{"formula": "UNi4Zn", "sg": "F-43m", "case": "In-on-Zn substitution (InZn), on 1 of 4 sublattice sites", "xc": "r2SCAN", "lattice parameter a [Å]": 6.833, "average nearest-neighbor distance at the 16-coordinate dopant site [Å]": 2.894, "change in average atomic volume [%]": 1.843}
{"formula": "VNi7", "sg": "Amm2", "xc": "r2SCAN", "lattice parameter a [Å]": 4.006, "cell length b [Å]": 4.948, "lattice constant c [Å]": 8.577, "density [g/cm^3]": 9.019, "nearest-neighbor distance averaged over all atoms [Å]": 2.457, "average distance d_avg from V to the 12 nearest atoms [Å]": 2.471}
{"formula": "Nb15In", "sg": "Pm-3m", "xc": "r2SCAN", "lattice parameter a [Å]": 6.633}
{"formula": "LaYCo4", "sg": "Pmmm", "xc": "PBEsol", "lattice parameter a [Å]": 3.832, "cell length b [Å]": 4.084, "lattice constant c [Å]": 6.664}
{"formula": "α-Ga4GeO8", "case": "Se-on-O substitution (SeO) (next to 1 Ga and 2 Ge), on 1 of 24 sublattice sites", "xc": "HSE06", "lattice parameter a [Å]": 12.18, "cell length b [Å]": 3.028, "lattice constant c [Å]": 9.569, "average nearest-neighbor distance at the 3-coordinate dopant site [Å]": 2.388, "change in average atomic volume [%]": 2.084}
{"formula": "La2TiZnBi2O2", "sg": "P-4m2", "xc": "r2SCAN", "lattice parameter a [Å]": 4.219, "lattice constant c [Å]": 10.06, "density [g/cm^3]": 7.800, "nearest-neighbor distance averaged over all atoms [Å]": 2.611, "average distance d_avg from Bi to the 4 nearest atoms [Å]": 2.818}
{"formula": "YZrGe", "sg": "P4/nmm", "xc": "r2SCAN", "lattice parameter a [Å]": 4.193, "lattice constant c [Å]": 7.923, "density [g/cm^3]": 6.025, "nearest-neighbor distance averaged over all atoms [Å]": 2.984, "smallest interatomic separation [Å]": 2.955}
{"formula": "Pb3CdSeTe3", "sg": "Amm2", "case": "Ga substituting for Pb (next to 2 Se and 4 Te), 1 in 12", "xc": "r2SCAN", "lattice parameter a [Å]": 4.409, "cell length b [Å]": 8.861, "lattice constant c [Å]": 12.98, "average nearest-neighbor distance at the 6-coordinate dopant site [Å]": 3.025, "change in average atomic volume [%]": -1.745}
{"formula": "In3AsSb2", "sg": "P-4m2", "xc": "r2SCAN", "lattice parameter a [Å]": 4.542, "lattice constant c [Å]": 19.16}
{"formula": "Eu2CN2Cl2", "sg": "C2/m", "measured": "a = 9.62, b = 4.23, c = 7.222 Å (single crystal, single-crystal structure determination, on the paper's own axes)", "xc": "PBEsol", "lattice parameter a [Å]": 9.545, "cell length b [Å]": 4.112, "lattice constant c [Å]": 7.049, "density [g/cm^3]": 5.038, "nearest-neighbor distance averaged over all atoms [Å]": 2.089, "∠(a, c) of the conventional cell [°]": 98.68}
{"formula": "Cr4Ga", "sg": "I4/m", "case": "V substituting for Cr, 8.33% V", "xc": "r2SCAN", "lattice parameter a [Å]": 6.411, "lattice constant c [Å]": 2.901, "average nearest-neighbor distance at the 14-coordinate dopant site [Å]": 2.668, "change in average atomic volume [%]": 1.116}
{"formula": "SrPtPd2As", "sg": "C2/m", "xc": "r2SCAN", "lattice parameter a [Å]": 8.420, "cell length b [Å]": 8.421, "lattice constant c [Å]": 5.524}
{"formula": "Pd2Ag2Al", "sg": "I4/mmm", "xc": "r2SCAN", "lattice parameter a [Å]": 2.910, "lattice constant c [Å]": 18.32}
{"formula": "Rb4CdZnSn2", "sg": "C2/m", "case": "Ag-on-Zn substitution (AgZn), on 1 of 4 sublattice sites", "xc": "r2SCAN", "lattice parameter a [Å]": 8.605, "cell length b [Å]": 11.38, "lattice constant c [Å]": 6.675, "average nearest-neighbor distance at the 2-coordinate dopant site [Å]": 2.740, "change in average atomic volume [%]": 0.093}
{"formula": "CsBi2Br7", "sg": "P-1", "case": "Sn substituting for Bi (site 2 of 2), 1 in 8", "xc": "HSE06", "lattice parameter a [Å]": 7.847, "cell length b [Å]": 9.915, "lattice constant c [Å]": 10.72, "average nearest-neighbor distance at the 6-coordinate dopant site [Å]": 2.809, "change in average atomic volume [%]": -0.657}
{"formula": "Y2AuCuSi2", "sg": "P-6m2", "xc": "r2SCAN", "lattice parameter a [Å]": 4.184, "lattice constant c [Å]": 7.810, "density [g/cm^3]": 6.934, "nearest-neighbor distance averaged over all atoms [Å]": 2.635, "smallest interatomic separation [Å]": 2.416}
{"formula": "ilmenite-type MgTiO3", "case": "H-on-O substitution (HO), on 1 of 24 sublattice sites", "xc": "HSE06", "lattice parameter a [Å]": 5.054, "lattice constant c [Å]": 13.87, "average nearest-neighbor distance at the 4-coordinate dopant site [Å]": 2.111, "change in average atomic volume [%]": 0.381}
{"formula": "Bi2Te3", "case": "Cl-on-Te substitution (ClTe) (site 2 of 3) in a sheet, on 1 of 18 sublattice sites", "xc": "r2SCAN", "lattice parameter a [Å]": 4.440, "cell length b [Å]": 11.05, "out-of-plane distance between the outermost atoms [Å]": 6.468, "average nearest-neighbor distance at the 3-coordinate dopant site [Å]": 2.999, "areal strain based on area per atom [%]": 1.292}
{"formula": "InAl2B2As5", "sg": "Cm", "case": "Pb-on-Al substitution (PbAl) (site 2 of 2), on 1 of 6 sublattice sites", "xc": "r2SCAN", "lattice parameter a [Å]": 6.678, "cell length b [Å]": 3.853, "lattice constant c [Å]": 16.34, "average nearest-neighbor distance at the 4-coordinate dopant site [Å]": 2.659, "change in average atomic volume [%]": 2.876}
{"formula": "Sr2Rh5Zn5", "sg": "Pmmm", "xc": "PBEsol", "lattice parameter a [Å]": 4.017, "cell length b [Å]": 5.531, "lattice constant c [Å]": 9.199}
{"formula": "WAs2", "sg": "C2/m", "case": "Ga-on-W substitution (GaW), on 1 of 12 sublattice sites", "xc": "r2SCAN", "lattice parameter a [Å]": 9.150, "cell length b [Å]": 3.457, "lattice constant c [Å]": 7.606, "average nearest-neighbor distance at the 11-coordinate dopant site [Å]": 2.916, "change in average atomic volume [%]": 1.786}
{"formula": "Y6CuSe3S2", "sg": "C2/m", "xc": "r2SCAN", "lattice parameter a [Å]": 6.950, "cell length b [Å]": 12.02, "lattice constant c [Å]": 7.011, "density [g/cm^3]": 5.396, "nearest-neighbor distance averaged over all atoms [Å]": 2.788, "∠(a, c) of the conventional cell [°]": 109.3}
{"formula": "SnSiGe2", "sg": "C222", "xc": "HSE06", "lattice parameter a [Å]": 5.846, "cell length b [Å]": 17.38, "lattice constant c [Å]": 5.830}
{"formula": "BaGaSnH", "sg": "P3m1", "xc": "r2SCAN", "lattice parameter a [Å]": 4.557, "lattice constant c [Å]": 5.393}
{"formula": "Cd5S4Te", "sg": "I-4m2", "case": "Sb-on-Te substitution (SbTe), on 1 of 5 sublattice sites", "xc": "r2SCAN", "lattice parameter a [Å]": 4.234, "lattice constant c [Å]": 30.28, "average nearest-neighbor distance at the 4-coordinate dopant site [Å]": 2.746, "change in average atomic volume [%]": -0.065}
{"formula": "AgCuCdSiTe4", "sg": "I-4", "case": "Ga-on-Si substitution (GaSi), on 1 of 5 sublattice sites", "xc": "r2SCAN", "lattice parameter a [Å]": 6.264, "lattice constant c [Å]": 12.13, "average nearest-neighbor distance at the 4-coordinate dopant site [Å]": 2.631, "change in average atomic volume [%]": 0.220}
{"formula": "CaNiRuGe2", "sg": "I-4m2", "case": "Mo-on-Ru substitution (MoRu), on 1 of 5 sublattice sites", "xc": "r2SCAN", "lattice parameter a [Å]": 4.044, "lattice constant c [Å]": 10.56, "average nearest-neighbor distance at the 4-coordinate dopant site [Å]": 2.460, "change in average atomic volume [%]": 0.979}
{"formula": "Sn2TeS6", "sg": "P-31m", "case": "N-on-S substitution (NS), on 1 of 18 sublattice sites", "xc": "r2SCAN+D3(BJ)", "lattice parameter a [Å]": 6.359, "lattice constant c [Å]": 5.910, "average nearest-neighbor distance at the 3-coordinate dopant site [Å]": 2.109, "change in average atomic volume [%]": -2.961}
{"formula": "In2Si2O7", "sg": "C2/m", "case": "B-on-Si substitution (BSi), on 1 of 8 sublattice sites", "xc": "HSE06", "lattice parameter a [Å]": 6.585, "cell length b [Å]": 8.641, "lattice constant c [Å]": 4.680, "average nearest-neighbor distance at the 4-coordinate dopant site [Å]": 1.483, "change in average atomic volume [%]": -1.355}
{"formula": "BaAgF5", "sg": "P-1", "xc": "r2SCAN", "lattice parameter a [Å]": 4.357, "cell length b [Å]": 6.838, "lattice constant c [Å]": 7.680}
{"formula": "CsVMo2O8", "sg": "P-3", "xc": "r2SCAN", "lattice parameter a [Å]": 5.704, "lattice constant c [Å]": 8.002}
{"formula": "ZrMo2SiC4", "sg": "P3m1", "xc": "r2SCAN", "lattice parameter a [Å]": 3.429, "lattice constant c [Å]": 10.13, "density [g/cm^3]": 5.783, "nearest-neighbor distance averaged over all atoms [Å]": 1.984, "smallest interatomic separation [Å]": 1.859}